DFT results

| crystal | space group | case | method | volume [Å³ per atom] | experimental value |
|---|---|---|---|---|---|
| zinc-blende CdSe | F4̄3m | - | mBEEF | 29.3 | CdSe (P63mc): volume = 28.05 Å³/atom (diffraction) |
| Cr4Ga | I4/m | - | r2SCAN-L | 11.8 | - |
| AlCoMn₂Sc₂ | C2/m | - | DFT-PBEsol | 14.2 | - |
| IrCoNb₂Si₂ | P4̄m2 | 2/2 superlattice | DFT-PBEsol | 15.8 | - |